crystal & symmetry & case & experiment & functional & remark & result \\
\hline
Mn2FeVO6 & P4/mmm & - & - & PBE & - & electronic density of states near the Fermi level (within about 0.2 eV) 0.300 states/eV per atom; spin polarisation in the vicinity of the Fermi level -58.28 %; maximum local spin moment 4.515 Bohr magnetons \\
trigonal PbSnGe2 & P3m1, trigonal & - & - & PET-OMat-S (machine-learned potential) & - & compression modulus 41 GPa \\
tetragonal Fe3Co2Pd7 & P-4m2, tetragonal & - & - & PBEsol & - & magnetic moment per atom 1.27 μB/atom \\
2H-WSe2 & P63/mmc & - & highest zone-centre phonon = 310 cm⁻¹ (resonant Raman scattering) & rev-vdW-DF2 & without LO-TO splitting & ω_max(Γ) 300 cm^-1 \\
zincite (ZnO) & - & applied [1-100]–[0001] shear of +3.6% & unstrained ZnO (P63mc): band gap = 3.2 eV (bulk) & PBE0@PBE & - & calculated E_gap 3.14 eV \\
wurtzite HgS & P63mc & started as wurtzite & HgS (cinnabar, P3121): bulk modulus = 19.4 GPa (powder, compressibility data) & Stillinger-Weber (force field) & - & compression modulus 69 GPa \\
monoclinic CoPt3Ni4Si8 & Cm, monoclinic & uniaxially strained by -1% along [001] & - & PBEsol & - & electronic density of states near the Fermi level (within about 0.4 eV) 0.277 states/eV per atom; elastic strain energy 0.774 meV/atom; uniaxial normal stress (compression negative) -1.864 GPa \\
triclinic GeSiN2O & P1, triclinic & ordered P1 structure with 71% unlike-atom pairs & - & MACE-MPA-0 (machine-learned potential) & - & V/N 13.2 Å^3/atom \\
rhombohedral Li2TaSbO6 & R3, rhombohedral & - & - & HSE06@PBE & - & calculated minimum direct band gap 5.367 eV \\
monoclinic LaYC2I2 & Cm, monoclinic & +1.2% equibiaxial strain in (001) & - & vdW-DF-cx & - & V/N 26.2 Å^3/atom \\
gray tin (Sn) & - & - & Sn (alpha (diamond cubic), Fd-3m): highest zone-centre phonon = 196.7 cm⁻¹ (film, 300 K, Raman mapping) & PBEsol & without LO-TO splitting & ω_max(Γ) 184 cm^-1 \\
monoclinic Co3NiCu2 & Cm, monoclinic & uniaxially strained by +1% along [010] & - & EAM (force field) & - & V/N 11.4 Å^3/atom \\
monoclinic ZnV2O6 & C2, monoclinic & - & - & PBEsol & doubtful & electron band mass 3.32 mₑ \\
Th2P2SeS & P21/m & - & - & r²SCAN & - & V/N 22.6 Å^3/atom \\
tetragonal TiYAl2O6 & P4/mmm, tetragonal & - & - & MACE-MPA-0 (machine-learned potential) & without LO-TO splitting & ω_max(Γ) 854 cm^-1 \\
monoclinic Ta2O5 & Cm, monoclinic & - & Ta2O5 (Pmmm): volume = 12.73 Å³/atom (diffraction) & MACE-MPA-0 (machine-learned potential) & - & V/N 13.2 Å^3/atom \\